Calculated properties

| crystal | space group | case | theory | remark | result | experiment |
|---|---|---|---|---|---|---|
| LiGe2N3 | Cmc21 | - | TPSS | - | theoretical max. energy gap near EF 3.013 eV; theoretical energy gap between occupied and unoccupied states 3.013 eV | band gap 3.9 eV (powder, diffuse reflectance) |
| GeSiTaTi | Pmmn | (100) slab, 5.4 Å film | PBE | - | γ_surf 1.9 J m⁻² | - |
| SnGe2N4 | P21/m | (010) surface, 6.4 Å film | PBE+D3 | - | conduction band minimum below the vacuum level 5.5 eV | - |
| TiMoNi4 | C2/m | - | PBEsol | - | shortest interatomic contact 2.511 angstrom | - |
| Au3Na2 | Immm | - | PBE | - | mean atomic volume 23 A^3/atom | - |
| CN2Ta3 | Pmm2 | neutral carbon antisite on the nitrogen site (site 3 of 3), 24-atom cell | PBEsol | - | mean density of states in a window of roughly ±0.4 eV centred on EF 0.274 states/eV per atom | - |
| In5AlP4As2 | P3m1 | Sn substituting for As (next to 4 In), 1 in 8 | r²SCAN | - | lattice parameter a 4.164 angstrom; unit cell dimension c 20.70 angstrom; mean dopant–neighbour distance over the 4 closest atoms 2.728 angstrom; ΔV/V (per-atom volumes) 0.871 % | - |
| GaK2NaP2 | C2/c | neutral native potassium interstitial, 24-atom cell | PBE | doubtful: the moment doesn't fit the electron count, so bands are partly filled on this k-mesh | net μ_spin per cell 0.733 μB; maximum local spin moment 0.054 μB | - |